DFT results

## LaNi6Si2 (Cmcm)
DFT-r2SCAN results
enthalpy of formation: -0.42 eV per atom

## barium thorate (I4/mmm)
DFT-HSE06 results
theoretical band-gap energy: 5.09 eV

## K$_5$Ni$_2$O$_6$ (Cm), pH: 14
a Pourbaix diagram (r²SCAN, with tabulated energies of ions and oxides) results
thermodynamic driving force for aqueous decomposition at pH 14 and a potential of 1.23 V: 0.57 eV per atom
fraction of non-O, non-H atoms dissolved or released as gas at pH 14 and 1.23 V: 71 %
Pilling–Bedworth ratio for the O-containing solids formed at pH 14 and 1.23 V: 0.2

## ScWN3 (Pnma)
DFT-r2SCAN results
net magnetic moment μ: 0.00 μB per atom

## Cs$_3$Ho$_2$F$_9$ (P6$_3$/mmc)
DFT-HSE06 results
remark: 4f levels left out
theoretical smallest direct gap: 8.38 eV

## BaMgAsH (P6$_3$mc)
DFT-PBE results
enthalpy of formation: -0.75 eV per atom

## LiTl$_2$VCl$_6$ (P$\bar{3}$m1)
r²SCAN+U+rVV10 results
mean atomic volume: 24.0 Å³/atom

## Be$_3$(SO$_4$)$_2$Cl$_2$ (Fdd2)
DFT-HSE06 results
net magnetic moment μ: 0.00 μB per atom

## chromium monoboride (Pnma)
DFT-PBE results
mean atomic volume: 8.4 Å³/atom
experimental value: CrB (Cmcm): volume = 8.50 Å³/atom (diffraction)

## Mn2NiAl (Pmma)
DFT-PBE results
mass density: 6.82 g/cm³
formation energy ΔE$_{cp}$ relative to the most competing phases: 116 meV per atom
E$_{coh}$: 4.21 eV per atom
density of states at the Fermi energy: 1.12 per eV per atom

## YCu6O8Cl (Fm-3m)
DFT-r2SCAN results
remark: the magnetic order is undecided
largest site-resolved magnetic moment: 0.46 μ_B
magnitude of the spin polarisation of the Fermi-level density of states: 94 %

## Sm$_3$ReC (Pmmm)
DFT-r2SCAN results
remark: 4f moments left out
largest site-resolved magnetic moment: 0.58 μ_B
magnetisation μ$_{0M}$: 0.00 T
magnitude of the spin polarisation of the Fermi-level density of states: 0.0 %
energy advantage of parallel spin alignment over the best alternative arrangement: -18 meV per magnetic atom

## Y2NiPt (Amm2)
DFT-r2SCAN results
mass density: 8.44 g/cm³
formation energy ΔE$_{cp}$ relative to the most competing phases: 0 meV per atom
E$_{coh}$: 5.51 eV per atom
density of states at the Fermi energy: 0.73 per eV per atom

## fairfieldite (Ca$_2$Mn(PO$_4$)$_2$·2H$_2$O)
r²SCAN+U+rVV10 results
theoretical smallest direct gap: 4.67 eV

## NiTeO4 (P-421m)
a test of r²SCAN+U's magnetic order (no splitting calculated) results
average altermagnetic splitting ⟨ΔE⟩ from HSE06: 0.000 eV

## Ba$_2$CrNbO$_6$ (R3m)
DFT-r2SCAN results
theoretical smallest direct gap: 1.63 eV

## BaMn$_3$O$_4$ (P2$_1$/m)
r²SCAN+U results
mass density: 5.04 g/cm³

## NbNi$_2$Si$_2$ (I4/mmm)
DFT-r2SCAN results
shear modulus μ: 92 GPa
Young's modulus: 241 GPa

## Sr$_3$BiI$_3$ (R$\bar{3}$c)
DFT-r2SCAN results
enthalpy of formation: -1.64 eV per atom

## Cs2BaHgCl6 (Fm-3m)
r²SCAN+rVV10 results
net magnetic moment μ: 0.00 μB per atom

## TlPb$_2$F$_5$ (I4/mcm)
DFT-r2SCAN results
mean atomic volume: 18.7 Å³/atom

## NaMn$_2$PN$_4$ (I$\bar{4}$2m)
DFT-r2SCAN results
theoretical smallest direct gap: 0.38 eV

## monoclinic lithium manganese(III) oxide (C2/m)
DFT-r2SCAN results
theoretical smallest direct gap: 1.86 eV

## sodium perrhenate (P6$_2$22)
DFT-PBE results
theoretical band-gap energy: 4.24 eV

## gallium tantalate (Pbcn)
HSEsol results
theoretical band-gap energy: 4.66 eV
experimental value: GaTaO4 (P2/c): band gap = 4.61 eV (powder, diffuse reflectance)

## Lu4Ta2O11 (P2)
DFT-PBE results
mass density: 9.23 g/cm³
formation energy ΔE$_{cp}$ relative to the most competing phases: 99 meV per atom
E$_{coh}$: 7.16 eV per atom

## BaHg$_2$As$_2$ (P$\bar{3}$m1)
DFT-PBE results
mean atomic volume: 28.7 Å³/atom

## 12R-Ba$_4$ZrRu$_3$O$_{12}$
DFT-r2SCAN results
enthalpy of formation: -2.44 eV per atom

## rubidium trisulfide (Cmc2$_1$)
DFT-PBE results
mass density: 2.76 g/cm³
formation energy ΔE$_{cp}$ relative to the most competing phases: -15 meV per atom
E$_{coh}$: 2.94 eV per atom
experimental value: density = 2.68 g/cm³

## Tl4Pb3Te2Se3 (R-3m)
r²SCAN+rVV10 results
enthalpy of formation: -0.47 eV per atom

## Ga$_4$SeS$_5$ (P1)
DFT-HSE06 results
theoretical smallest direct gap: 2.69 eV

## lithium disilicate (P1)
DFT-PBEsol results
mean atomic volume: 12.3 Å³/atom
experimental value: Li2Si2O5 (Ccc2): volume = 11.23 Å³/atom (293 K, diffraction)